Computed values

- C2H2N3Cl (Cmc21, No. 36): r2SCAN+D4 magnetization M 0.00 μB/atom
- CsK2Cu2Cl7 (Ccce, No. 68), double counting: fixed, kelvin: 600: PBEsol+DMFT at 600 K with a fixed double counting, paramagnetic mass renormalisation factor within DMFT 1.4, DMFT Sommerfeld coefficient C_el/T per formula unit 9.2 mJ/(mol K²), largest long-lived local moment along one axis in paramagnetic DMFT 0.2 μ_B, maximum root-mean-square z component of the instantaneous local moment in DMFT 0.69 μ_B
- NbO(AsO4) (P4/n, No. 85): r2SCAN meta-GGA enthalpy of formation -2.11 eV/atom
- Swarts reagent (Ama2, No. 40): r2SCAN+D4 effective electron mass m_n* in the direction of lowest mass 1.36 mₑ, maximum directional electron effective mass 1.92 mₑ, conduction-band density of states effective mass 1.60 mₑ, energy separation to the next conduction band at the CBM 1.62 eV, smallest vertical gap to the next band up among states near the conduction band edge 1.31 eV, minimum eigenvalue of the hole effective-mass tensor 1.97 mₑ
- wurtzite-derived Mg2SbN3: r2SCAN meta-GGA magnetization M 0.00 μB/atom
- TiFe7 (Im-3m): r2SCAN meta-GGA enthalpy of formation -0.06 eV/atom
- MgNiBr6 (Pnn2): HSE06 hybrid DFT computed energy gap 1.18 eV
- FeHfCl6 (P-31c, No. 163): PBEsol+DMFT at 600 K, paramagnetic maximum root-mean-square z component of the instantaneous local moment in DMFT 3.88 μ_B, largest long-lived local moment along one axis in paramagnetic DMFT 3.9 μ_B, paramagnetic DFT+DMFT gap 2.0 eV
- CsRbPtAs2 (I4/m, No. 87): r2SCAN meta-GGA magnetization M 0.00 μB/atom
- Gd2C3 (I-43d): r2SCAN meta-GGA magnetization M 0.00 μB/atom
- Ba3SrCuO5 (Cmcm, No. 63): r2SCAN meta-GGA enthalpy of formation -2.42 eV/atom
- Ca5Si2N6 (C2/m): r2SCAN meta-GGA computed min. direct gap 3.08 eV
- Na2MnFeP2 (P-4m2): r2SCAN meta-GGA enthalpy of formation -0.55 eV/atom
- PbGeTeSe (Pmn21, No. 31): DFT (PBE) average volume per atom 29.2 A^3/atom
- SrCr2O4 (P2/c): r2SCAN+U computed min. direct gap 3.30 eV
- germanous chloride (Pnma, No. 62): rev-vdW-DF2 average volume per atom 24.9 A^3/atom
- strontium yttrium tantalate (Fm-3m, No. 225): r2SCANh magnetization M 0.00 μB/atom
- SrCa2F6 (Immm): DD-RSH-CAM with spin-orbit coupling computed DD-RSH-CAM minimum direct gap minus fundamental gap 0.12 eV
- wurtz-stannite AgCd2GaS4: DFT (PBE) average volume per atom 24.1 A^3/atom [experiment: volume 23.30 Å³/atom (293 K, diffraction)]
- Cs2PbCdF6 (Fm-3m, No. 225): DFT (PBE) magnetization M 0.00 μB/atom
- beryllium carbonate (P4122, No. 91): a fit to the RPA's screening (on r2SCAN's bands) range-separation parameter 1.43 Å⁻¹
- BeMn2O4 (Pnma, No. 62): HSE06 hybrid DFT average volume per atom 9.4 A^3/atom
- NdH(BH4)2 (Cm, No. 8), compare: mixture: BEEF-vdW formation energy calculated with the BEEF-vdW functional -0.250 eV/atom, BEEF-vdW ensemble spread in E_form 0.104 eV/atom, spread of ΔE = E − E(competing-phase mixture) 8 meV/atom, fraction of the ensemble in which it is lower in energy than the mixture of competing phases 0.0 %
- SiH3(OH) (Cc, No. 9): rev-vdW-DF2 density 1.19 g/cm^3
- Eu2C6HS (R3m, No. 160): r2SCAN meta-GGA G-modulus 76 GPa, modulus of elasticity 183 GPa
- OH2I2Cl (C2/m, No. 12), no spin: r2SCAN+D4 average volume per atom 25.8 A^3/atom
- Li2BeGeO4 (I-4, No. 82): r2SCAN meta-GGA enthalpy of formation -2.35 eV/atom
- V2CoB2 (P4/mbm, No. 127): r2SCAN meta-GGA B_0 272 GPa
- Zr6Cu16Al7 (Fm-3m, No. 225): r2SCAN meta-GGA average volume per atom 14.4 A^3/atom
- RbInTe2 (I4/mcm, No. 140): r2SCAN+rVV10 B_0 21 GPa
- LiMg4Ni3O8 (P4/mmm, No. 123): r2SCAN meta-GGA magnetization M 0.00 μB/atom
- Na2ZnTiO4 (C2221, No. 20): HSE06 hybrid DFT magnetization M 0.00 μB/atom